DFT results

crystal  symmetry  case  lab value  functional  remark  result
MgGeO3  R32  +1.6% (11-20) biaxial strain  -  PBEsol+D3(BJ)  -  electron effective mass m* 0.30 m_e
RuFeNiAl  F-43m  -  -  MACE-MPA-0 (machine-learned potential)  -  K_0 197 GPa
ZrSe2  -  atomically thin sheet  -  HSE06@PBE  -  theoretical minimum direct energy gap 2.185 eV
LiVS3  R3c  constrained to the LiNbS3 lattice  -  PBEsol  -  theoretical electronic band gap 0.51 eV
SrFe2HfO6  R3  -  -  PBE  -  magnetization M 0.00 μB/atom
FeAlO3  R32  4 GPa  FeAlO3 (Pna21) at ambient pressure: volume = 9.85 Å³/atom (298 K, diffraction)  PET-OMat-S (machine-learned potential)  -  V/N 9.5 Å³/atom
MnFe4Co2  Fmm2  +1.6% biaxial strain in the (001) plane  -  PBEsol  -  DOS within ~0.2 eV of E_F 1.048 states/eV per atom; spin polarization P close to the Fermi level -6.86 %; maximum local spin moment 2.630 μ_B
TiTaTe4  P-3m1  -  -  rev-vdW-DF2  -  V/N 26.6 Å³/atom
Fe2Pt3Ni  P2/m  shear strain of +4.5% between the [001] and [010] directions  -  PBE  -  mean distance to the closest neighbouring atom 2.620 angstrom; minimum first-shell coordination distance d_min of Ni 2.639 angstrom; maximum distance from Ni to its first-shell neighbors 2.745 angstrom
Hf3Ti3Al6C10  P-3m1  -  -  PET-OMat-S (machine-learned potential)  -  isotropic shear modulus μ (Hill approximation) 144.9 GPa; aggregate Young's modulus Y (VRH) 348.8 GPa; c11 403.8 GPa; c12 125.5 GPa; c13 92.85 GPa; c33 344.9 GPa
wurtzite InSb  P63mc  +1% (11-20) biaxial strain  unstrained InSb (zinc blende, F-43m): highest zone-centre phonon = 180 cm⁻¹ (Raman spectroscopy)  revPBE+D3(BJ)  without LO-TO splitting  ω_max(Γ) 179 cm⁻¹
Li4AgF5  C2/m  +0.75% (001) biaxial strain  -  PBE  -  electron effective mass m* 1.01 m_e
IrNi3Si8  P4/mmm  -  -  PBE  -  V/N 13.9 Å³/atom
W3Ag  P2/m  -  -  r²SCAN  -  crystallographic density D_x 16.95 g/cc; mean distance to the closest neighbouring atom 2.683 angstrom; lattice parameter a 2.683 angstrom; unit-cell parameter b 4.534 angstrom; cell length c 5.397 angstrom; lattice parameter β (conventional cell) 100.3 °
GeTe  P-6m2  -  GeTe (Fm-3m): volume = 26.81 Å³/atom (diffraction)  PET-OMAD-S (machine-learned potential)  -  V/N 25.7 Å³/atom
MgFe2O4  I41/amd  -  MgFe2O4 (P4122): volume = 9.98 Å³/atom (diffraction)  PBEsol  -  V/N 10.6 Å³/atom
NbMoCo6  P-6m2  -1.5% uniaxial strain along [0001]  -  PBE  -  lattice parameter a 5.151 angstrom; cell length c 4.054 angstrom; crystallographic density D_x 9.667 g/cc; mean distance to the closest neighbouring atom 2.482 angstrom; minimum first-shell coordination distance d_min of Co 2.440 angstrom; maximum distance from Co to its first-shell neighbors 2.712 angstrom
HfTi6N7  C2/m  -  -  revPBE  -  theoretical electronic band gap 0.00 eV
MgZn2O3  Cmc21  -  -  LDA  -  V/N 11.4 Å³/atom
LaRu2BiO6  R32  -  -  PET-OMat-S (machine-learned potential)  -  V/N 12.4 Å³/atom
Ta3Mo3C4Si2  P-3m1  -  -  r2SCAN+rVV10  -  DOS within ~0.4 eV of E_F 0.511 states/eV per atom
MnB2ZrO6  R-3  constrained to the MgB2ZrO6 lattice  -  PBEsol  -  magnetization M 0.50 μB/atom
2H-MoTe2  -  +1.5% (0001) biaxial strain  unstrained MoTe2 (P63/mmc): volume = 24.96 Å³/atom (diffraction)  optB88-vdW  -  V/N 27.1 Å³/atom
Cs3TaO8  I-42m  +1.5% biaxial strain in the (110) plane  -  LDA  -  strain-induced change in total energy 0.845 meV per atom; average in-plane normal stress (+ tensile, − compressive) 0.740 GPa
CoIn3  P42/mnm  -  -  PBEsol  -  formation enthalpy -0.02 eV per atom
Fe3Co7  Amm2  -1% (001) biaxial strain  -  PBEsol  -  V/N 10.4 Å³/atom
SrPbTi2O6  P4/mmm  at 6 GPa  -  LAK  -  V/N 12.0 Å³/atom
TaMo2  I4/mmm  -  -  r²SCAN  -  DOS within ~0.2 eV of E_F 0.390 states/eV per atom; avg. Fermi velocity v_F 8.255 10⁵ m/s
Nb2RuNiSi2  R-3m  -  -  vdW-DF-cx  -  V/N 16.3 Å³/atom
Ru6GeAs  R-3m  -  -  PBEsol  -  DOS within ~0.2 eV of E_F 1.157 states/eV per atom
Hf3C2  P63/mmc  -  -  SevenNet-0 (machine-learned potential)  -  V/N 15.7 Å³/atom
RuCoNiSi6  Imm2  -  -  LDA  -  DOS within ~0.2 eV of E_F 0.387 states/eV per atom